Simulation summary

Co₂PtCu (R3̄m) by r2SCAN (remark: the magnetic order is undecided) => largest atomic moment 2.07 μB, magnetisation 0.98 T, size of the spin polarisation at Fermi level 43 %
neutral VV center in 3C-SiC with Ge at the cap site and Sn at the back site under (−1, −1, +0.5)% strain by VASP (PBE) => zero-field splitting D 1677 MHz, contact coupling a of ¹³C at C1 81.2 MHz, dipolar coupling b of ¹³C at C1 18.6 MHz
(101̄4) BaPb(BO₃)₂ surface (R3̄) by band alignment in G0W0 (on r2SCAN's bands) => ionisation energy by G0W0 at the most stable face 7.66 eV, electron affinity by G0W0 3.35 eV
TiBe (Pm-3m) by r2SCAN => density 3.76 g/cm³, energy above competing phases 27 meV/atom, cohesive energy 4.40 eV/atom, states at Fermi level 0.24 per eV per atom
Ge:B (N_B = 10^17.9 cm⁻³, T_growth = 750 °C) by VASP (PBEsol with hybrid band edges) (remark: in holes, at the solubility limit) => log10 of the doping limit per cm³ 18.79
(001) SrPdP surface (P2₁/c) by r2SCAN => work function 3.44 eV
(101̄1) ThNiCu surface (P6̄m2) by RPBE => adsorption energy of N by RPBE -1.32 eV
dolomite-type BaTi(BO3)2 (R-3) by r2SCAN+rVV10 => volume 11.8 Å³/atom; vs observed: volume = 11.92 Å³/atom (diffraction)
HgCl₂ (Pnma) by HSE06+D3 => net magnetic moment 0.00 μB/atom
Y₅Th₃Rh₈ (Pm3̄m) by r2SCAN+rVV10 => net magnetic moment 0.00 μB/atom
La₃Mg₃Ni₂Au (Pnma) by r2SCAN => net magnetic moment 0.00 μB/atom
Ba₂P₂S₆ (P2₁/c), Hᵢ defect by r2SCAN+rVV10, against HSE06's band edges => defect's deepest level, from the nearer band edge 2.03 eV, defect's donor level, below the conduction-band bottom 2.03 eV, interstitial hydrogen's acceptor level above the valence-band top 2.26 eV
Chevrel-type CdMo₆S₈ by r2SCAN => net magnetic moment 0.00 μB/atom
full-Heusler YPd₂Bi by r2SCAN+rVV10 => volume 20.2 Å³/atom
cubic antiperovskite Li₃OI by HSE06 => calculated least direct gap 5.35 eV
β-PbO (Pbcm) by HSE06+D3 => formation energy -1.04 eV/atom; vs observed: formation enthalpy = -215.33 kJ/mol (β, yellow, orthorhombic, 298.15 K)